DFT results

| Compound | Space group | System | Method | Remark | Result | measured |
|---|---|---|---|---|---|---|
| Ba-Sr-Pt compound BaSrPt | F-43m | (111)-oriented surface | r²SCAN+rVV10 | - | specific surface energy 0.50 J/m^2 | - |
| AgAlO2 | Pna21 | neutral Ag vacancy | r2SCAN | - | change in total supercell magnetisation on introducing a vacancy 0.00 Bohr magnetons | - |
| β-MgMoO4 | C2/m | - | r2SCAN | - | enthalpy of formation -2.49 eV atom⁻¹ | formation enthalpy -329.9 kcal/mol (298 K) |
| CsNO2 | Cmcm | (100) surface | r²SCAN+rVV10 | - | ionization potential (IP) 4.34 eV | - |
| Pd-Pb compound Pd4Pb5 | R3m | (10-14)-oriented surface | r²SCAN+rVV10 | perhaps lowered by a distortion | specific surface energy 0.89 J/m^2 | - |
| MnFeP4 (manganese iron phosphide) | P2/m | - | r2SCAN | - | highest magnetic moment on any atom 1.21 Bohr magnetons; modulus of the electron spin polarization P(EF) 100 % | - |
| singly negative NV centre in zinc-blende SiC with a lattice strain of (+1.2, +1.2, 0)% and a nuclear spin bath of 3% ¹³C and 0.58% ²⁹Si | - | - | VASP (HSE06) and PyCCE | - | isotropic hyperfine coupling of ¹³C at C1 50.4 MHz; nuclear-spin memory qubits per defect center 0.456; free-induction decay time T2* 2.42 µs | - |
| Os-Pt-Ag compound Os2Pt2Ag | P-3m1 | face: (0 0 1) | BEEF-vdW, with faces that a learned potential relaxed and DFT didn't | - | formation energy of a 5 nm nanoparticle from MLIP-relaxed slabs (no DFT relaxation) 0.348 eV atom⁻¹ | - |
| HfO2: polar orthorhombic HfO2 with 1 N, 1 Ti and 1 H added, and 1 Hf and 2 O removed, in charge state +2, structure f8c099 | - | - | Our DFT code (PBEsol) | - | E − E_initial -0.39 eV | - |
| Pd-Pt-Cu compound PdPtCu | P3m1 | (0001)-oriented surface | r2SCAN | - | specific surface energy 1.26 J/m^2 | - |
| GaN cell with 1 extra Si, 2 missing Ga and net charge −2 (structure no. 107934) | - | - | r2SCAN | - | E − E_initial -0.65 eV | - |
| Heusler Rh2CuSn | Fm-3m | - | PBE | - | ρ_calc 10.74 g/cm3; ΔE vs. competing phases -74 meV/atom; cohesive energy per atom 4.87 eV atom⁻¹; D(EF) 0.43 per eV per atom | - |
| CsRbZnO2 (cesium rubidium zinc oxide) | Ima2 | - | HSE06 | - | theoretical electronic band gap 3.49 eV | - |
| NaLiMoO4 (sodium lithium molybdenum oxide) | Pnma | - | r2SCAN | - | enthalpy of formation -2.22 eV atom⁻¹ | - |
| PtRhF5 (platinum rhodium fluoride) | C2/c | - | r2SCAN | - | ρ_calc 6.91 g/cm3; cohesive energy per atom 3.70 eV atom⁻¹ | - |
| BaCu | R-3m | - | r2SCAN | - | enthalpy of formation -0.04 eV atom⁻¹ | - |
| Ca3Si4 (calcium silicide) | Immm | (101)-oriented surface | r2SCAN | - | specific surface energy 0.65 J/m^2 | - |
| Pt-In compound Pt3In7 | Im-3m | (110)-oriented surface | PBE | - | E_vac − EF 4.05 eV | - |
| ScO(OH) | Pnma | - | r²SCAN+rVV10 | - | ρ_calc 3.09 g/cm3; ΔE vs. competing phases 15 meV/atom; cohesive energy per atom 5.91 eV atom⁻¹ | ScO(OH) (orthorhombic, Cmcm): density 3020 kg/m³ |
| lone Sn in HfO2, 2 nm on 1.6 nm of SiO2 with a dipole of +0.3 V | - | - | VASP (HSE06 single points, Freysoldt) | - | binding energy Eb 0.000 eV; log10 ΔVT [mV] -0.678; log₁₀ of the gate current density Jg in A/cm² -4.68; log10 of the random telegraph noise in µV 1.90 | - |
| Ba-Y-Pb compound BaYPb | I4/mmm | - | PBE | - | theoretical electronic band gap 0.00 eV | - |
| ZnGaON | Pmc21 | - | HSE06 | - | theoretical electronic band gap 1.82 eV | - |
| IrSe2 (iridium selenide) | C2/m | - | r2SCAN | - | average volume per atom 19.5 Å3/atom | IrSe2 (Pnma): volume 19.35 Å³/atom (diffraction) |
| Cd3I2 (cadmium iodide) | P-3m1 | - | HSE06 | - | theoretical electronic band gap 0.97 eV | - |
| Lu2BeO4 (lutetium beryllium oxide) | Pnma | - | r2SCAN | - | theoretical electronic band gap 4.36 eV | - |
| Hf-Re-Au compound Hf2ReAu | Fm-3m | (311)-oriented surface | r²SCAN+rVV10 | - | specific surface energy 2.57 J/m^2 | - |
| Pt2I3Cl | P21/c | - | HSE06 | - | theoretical smallest valence-to-conduction band separation at the same k-point 2.22 eV | - |
| CaZnOS | P63mc | - | r²SCAN+rVV10 | - | ρ_calc 3.74 g/cm3; ΔE vs. competing phases 9 meV/atom; cohesive energy per atom 4.57 eV atom⁻¹ | density 3.66 g/cm³ (hexagonal, calculated from lattice parameters) |
| proton form of zinc-containing chabazite-type AlPO4 | - | - | Our DFT code (PBE-D4) | - | energy released on binding NH3 155 kJ/mol; energy released on binding H2O 88.6 kJ/mol; energy released on binding PH3 96.0 kJ/mol; pore-limiting diameter (PLD) 3.4 Å | - |
| RhF3 (rhodium fluoride) | R-3c | - | r²SCAN+rVV10 | - | enthalpy of formation -1.83 eV atom⁻¹ | formation enthalpy -143.6 kcal/mol (298 K) |
| YSnF7 | P21/c | - | r2SCAN | - | self-trapped hole (STH) level above Ev 4.32 eV; energy gain upon hole self-trapping 1.95 eV | - |
| Lu-Mg-Ni-Cd compound Lu2MgNiCd | Amm2 | hydrogen in an interstitial position | r2SCAN | - | Eb of one added H atom 0.65 eV; ΔV_rel(H_i) 0.8 Å^3; change in total magnetic moment of the cell on adding one H atom 0.00 Bohr magnetons | - |